According to DFT (PBEsol), orthorhombic F2GeO4V2 (Pnma) ((100) in-plane biaxial strain of +1%) has a volume of 11 Å³/atom. Measurements on unstrained F2GeO4V2 (Pnma) find a volume of 11.33 Å³/atom (diffraction).

According to DFT (PBE), orthorhombic Al3As2InP2 (Pmm2) (-0.8% axial strain in the [100] direction) has a volume of 23 Å³/atom.

At the optB88-vdW level, a nanosheet of CdCl4Zn (both in-plane lattice constants changed by +2%) (remark: without LO-TO splitting) shows a top optical phonon of 230 cm-1.

According to PBE+U, SrV2Bi2O7 (R32) has an energy of formation of -2.2 eV/atom.

According to DFT-LDA, LaAs (P63/mmc) (started as NiAs type) (remark: doubtful: it includes the strain energy of another functional's geometry) has an energy relative to the rocksalt structure of 222.7 meV/atom.

At the DFT (PBEsol) level, LiNbO3-type zinc metagermanate shows an energy of formation of -1.6 eV/atom.

According to r2SCAN meta-GGA, rhombohedral Al2As5P2Sb5 (R3m) has a density of states within about 0.4 eV of the Fermi level of 0.258 states/eV per atom.

At the DFT (PBEsol) level, cubic CdHf2O6Sr (Fm-3m) shows a density of 8.007 g/cm³, a mean distance to the nearest neighbour of 2.207 Å, a lattice constant a of 8.152 Å and a mean distance from the Cd site to its 12 nearest neighbours of 2.882 Å.

At the revPBE level, monoclinic Ga4Ru3 (C2/m) ((100) in-plane biaxial strain of -0.5%) shows a density of states within about 0.2 eV of the Fermi level of 0.746 states/eV per atom.

At the PBE+D3(BJ) level, trigonal Mo3S7TeW (P3m1) ((0001) in-plane biaxial strain of -2%) shows a lattice constant a of 3.125 Å, a lattice constant c of 24.78 Å, a density of 6.526 g/cm³, a mean distance to the nearest neighbour of 2.418 Å, a shortest distance from Te to its first shell of neighbours of 2.695 Å and a longest distance from Te to its first shell of neighbours of 2.695 Å.

According to DFT (PBE), Ca3SiS (P3m1) has a calculated smallest direct gap of 0.832 eV.

According to DFT (PBEsol), FeB-type HfSi (Pnma) (+2.4% biaxial strain in the (100) plane, other dimensions held) has a density of states within about 0.2 eV of the Fermi level of 0.227 states/eV per atom and a mean in-plane stress, positive in tension of 8.184 GPa.

According to PET-OMAD-S (machine-learned potential), fluorite-type Al2Cu (remark: without LO-TO splitting) has a top optical phonon of 282 cm-1.

According to SevenNet-0 (machine-learned potential), CrFeZnAl (P4mm) has a volume of 13 Å³/atom.

According to DFT (PBE), orthorhombic Cu2FeSnS4 (copper iron tin sulfide) (Fmm2) ((001) in-plane biaxial strain of +3%) has a lattice constant a of 7.960 Å, a lattice constant b of 7.969 Å, a lattice constant c of 10.33 Å, a density of 4.359 g/cm³, a mean distance to the nearest neighbour of 2.342 Å and a shortest distance from Fe to its first shell of neighbours of 2.309 Å. As measured, unstrained Cu2FeSnS4 (stannite, I-42m) has a density of 4.4 g/cm³ (mineral specific gravity).

According to MS2, cubic Li2MgPb (Fm-3m) has a volume of 19 Å³/atom. Experimentally, Li2MgPb (Fm-3m) has a volume of 19.49 Å³/atom (diffraction).